{"formula": "rhombohedral lead bismuth sulfide (PbBi₂S₄)", "sg": "R3̄m", "xc": "r²SCAN", "E_form [eV atom⁻¹]": -0.48}
{"formula": "cubic ordered Na₀.₇₅Li₀.₂₅F", "sg": "Pm3̄m", "xc": "HSEsol", "E_form [eV atom⁻¹]": -2.84}
{"formula": "tetragonal silver molybdenum oxide (Ag₄MoO₅)", "sg": "I4̄", "xc": "r2SCAN+U", "E_form [eV atom⁻¹]": -0.89}
{"formula": "triclinic Nb₄O₁₁", "sg": "P1", "xc": "r²SCAN", "E_form [eV atom⁻¹]": -2.58}
{"formula": "triclinic In₁₄PdGe₆S₂₈", "sg": "P1̄", "xc": "r2SCANh", "E_form [eV atom⁻¹]": -0.56}
{"formula": "SrS2", "sg": "Pa-3", "xc": "r2SCAN+rVV10", "E_form [eV atom⁻¹]": -1.56}
{"formula": "hexagonal potassium lithium oxide (KLiO)", "sg": "P6₃/mmc", "xc": "HSE06", "E_form [eV atom⁻¹]": -1.34}
{"formula": "rhombohedral Fe₄Co₃ intermetallic", "sg": "R3̄m", "xc": "r²SCAN", "E_form [eV atom⁻¹]": -0.11}
{"formula": "rhombohedral Sn₂Mg₂Ca₂Li₂Te₇", "sg": "R3̄m", "xc": "r²SCAN", "E_form [eV atom⁻¹]": -1.05}
{"formula": "tetragonal AlMgCaPN₄", "sg": "I4̄", "xc": "r²SCAN", "E_form [eV atom⁻¹]": -1.28}
{"formula": "SrCa2SiO5", "sg": "R3m", "xc": "r²SCAN", "E_form [eV atom⁻¹]": -3.22}
{"formula": "rhombohedral GeSi₁₁C₁₂", "sg": "R3m", "xc": "HSE06+D3", "E_form [eV atom⁻¹]": -0.29}
{"formula": "monoclinic vanadium oxide (V₅O₆)", "sg": "C2/c", "xc": "HSE06", "E_form [eV atom⁻¹]": -2.61}
{"formula": "PdAu6Tl", "sg": "I4/mmm", "xc": "r²SCAN", "E_form [eV atom⁻¹]": -0.04}
{"formula": "La2Co14B", "sg": "P42/mnm", "xc": "r²SCAN", "E_form [eV atom⁻¹]": -0.05}
{"formula": "hexagonal rubidium rhodium iodide (Rb₃Rh₂I₉)", "sg": "P6₃/mmc", "xc": "vdW-DF-cx", "E_form [eV atom⁻¹]": -0.79}
{"formula": "rhombohedral tungsten oxide (W₂O₃)", "sg": "R3̄c", "xc": "r2SCAN+U", "E_form [eV atom⁻¹]": -1.55}
{"formula": "Cs6Pb5InBr18", "sg": "P-1", "xc": "r2SCAN+rVV10", "E_form [eV atom⁻¹]": -1.46}
{"formula": "In3GaO6", "sg": "Ia-3", "xc": "r²SCAN", "E_form [eV atom⁻¹]": -1.87}
{"formula": "hexagonal lithium niobium oxide (Li₇Nb₉O₁₈)", "sg": "P6₃/mmc", "xc": "r²SCAN", "E_form [eV atom⁻¹]": -2.61}
{"formula": "Co3Pt", "sg": "P2/m", "xc": "r²SCAN", "E_form [eV atom⁻¹]": -0.03}
{"formula": "hexagonal technetium nitride (Tc₃N)", "sg": "P6₃22", "xc": "r²SCAN", "E_form [eV atom⁻¹]": 0.01}
{"formula": "NiPt2B", "sg": "Pnma", "xc": "r²SCAN", "E_form [eV atom⁻¹]": -0.21}
{"formula": "orthorhombic W₂NiRu intermetallic", "sg": "Cmcm", "xc": "r²SCAN", "E_form [eV atom⁻¹]": 0.04}
{"formula": "monoclinic calcium bismuth oxide (CaBi₄O₉)", "sg": "P2/c", "xc": "r2SCAN+rVV10", "E_form [eV atom⁻¹]": -1.48}
{"formula": "Tl3Sc5O12", "sg": "Pm", "xc": "r²SCAN", "E_form [eV atom⁻¹]": -2.64}
{"formula": "SrCaPI", "sg": "R3m", "xc": "HSE06+D3", "E_form [eV atom⁻¹]": -1.64}
{"formula": "orthorhombic titanium tin boride (Ti₃Sn₂B₄)", "sg": "Immm", "xc": "r²SCAN", "E_form [eV atom⁻¹]": -0.68}
{"formula": "Sc3Al2", "sg": "P42/mnm", "xc": "PBEsol", "E_form [eV atom⁻¹]": -0.35}
{"formula": "gamma-MnSe", "experiment": "MnSe (Fm-3m): formation enthalpy = -156 kJ/mol (give or take 0.054, at 298 K, by Knudsen effusion)", "xc": "r2SCAN+rVV10", "E_form [eV atom⁻¹]": -0.90}
{"formula": "rhombohedral magnesium zinc oxide (Mg₅Zn₂O₇)", "sg": "R3̄m", "xc": "HSE06", "E_form [eV atom⁻¹]": -2.40}
{"formula": "cubic LiTiPt₂ intermetallic", "sg": "Fm3̄m", "xc": "r²SCAN", "E_form [eV atom⁻¹]": -0.88}